First-principles data

iron hafnium telluride FeHfTe (F-43m, #216) | HSE06 | theoretical smallest direct gap 2.26 eV | bandgap calculated with spin–orbit coupling (SOC) 1.79 eV
cadmium zinc telluride Cd₃ZnTe₄ (I-42m, #121) | HSE06+D3 | theoretical smallest direct gap 1.83 eV | bandgap calculated with spin–orbit coupling (SOC) 1.52 eV | calculated density 5.95 g/cm3 | energy relative to competing phases 2 meV atom⁻¹
STe₅ (C2, #5) | HSE06 | theoretical smallest direct gap 0.94 eV
GaVO4 (Cmcm) | HSE06 | theoretical smallest direct gap 4.84 eV | bandgap calculated with spin–orbit coupling (SOC) 4.75 eV
vacancy-ordered double perovskite Cl₆Cs₂Sn | r2SCAN | theoretical smallest direct gap 3.18 eV [lab value: band gap 3.9 eV (vacancy-ordered double perovskite)]
Hg₂SiTe₄ (I-42m, #121) | HSE06 | theoretical smallest direct gap 1.46 eV
CsRb4SnP3 (P21/c) | HSE06 | theoretical smallest direct gap 1.55 eV
potassium ruthenium fluoride K₄RuF₆ (R-3c, #167) | HSE06 | theoretical smallest direct gap 3.99 eV
Pb3MoO6 (C2/c) | HSE06 | theoretical smallest direct gap 3.20 eV | calculated density 7.35 g/cm3
zinc beryllium sulfide ZnBeS₂ (P-4m2, #115) | HSE06 | theoretical smallest direct gap 4.21 eV | calculated density 3.39 g/cm3 | energy relative to competing phases 40 meV atom⁻¹
CrTaO4 (P2/m) | r2SCAN+U | theoretical smallest direct gap 1.80 eV [lab value: CrTaO4 (alloy, P42/mnm): band gap 2.82 eV (UV-vis diffuse reflectance)]
sodium holmium telluride NaHoTe₂ (R-3m, #166) | HSE06 (remark: 4f levels left out) | theoretical smallest direct gap 3.03 eV
B₂BaC₈ (Cc, #9) | HSE06 | theoretical smallest direct gap 0.74 eV | calculated density 2.89 g/cm3 | energy relative to competing phases 9 meV atom⁻¹
samarium indium nitride SmInN₂ (R-3m, #166) | HSE06 (remark: 4f levels left out) | theoretical smallest direct gap 2.54 eV | bandgap calculated with spin–orbit coupling (SOC) 2.34 eV
chalcopyrite AgAlS₂ | HSE06 | theoretical smallest direct gap 3.16 eV [lab value: band gap 3.13 eV (chalcopyrite)]
As₄Cd₄Si (I4₁/amd, #141) | HSE06 | theoretical smallest direct gap 0.90 eV